| formula | space group | case | method | result | observed |
|---|---|---|---|---|---|
| HfTiTe4 | P2/m | at 4.5 GPa | r2SCAN+D3(BJ) | lattice parameter a 6.304 Å; lattice parameter b 3.761 Å; c-axis length 6.542 Å; density ρ 7.886 g/cm³; mean nearest-neighbour distance 2.759 Å; shortest bond length from Ti to its first coordination sphere 2.742 Å | HfTiTe4 (P2/m): c = 6.578 Å (X-ray diffraction, on the paper's own axes) |
| tetragonal strontium copper oxide (SrCu2O2) | I41/amd | [110] axis strained uniaxially by +1.6% | r²SCAN | lattice parameter a 5.486 Å; c-axis length 9.760 Å; density ρ 5.579 g/cm³; mean nearest-neighbour distance 1.955 Å; shortest bond length from O to its first coordination sphere 1.832 Å; longest center-to-vertex distance in the O coordination polyhedron 1.832 Å | unstrained SrCu2O2 (I41/amd): a = 5.469, c = 9.826 Å (powder), density 5.51 g/cm³ (single crystal, direct density measurement) |
| cubic intermetallic ScPtNiSn | F-43m | - | r²SCAN | lattice parameter a 6.409 Å; density ρ 10.53 g/cm³; mean nearest-neighbour distance 2.775 Å | - |
| tetragonal Ag2HgGeTe4 | I-42m | - | r²SCAN | lattice parameter a 6.376 Å; c-axis length 12.71 Å; density ρ 6.424 g/cm³; mean nearest-neighbour distance 2.695 Å | - |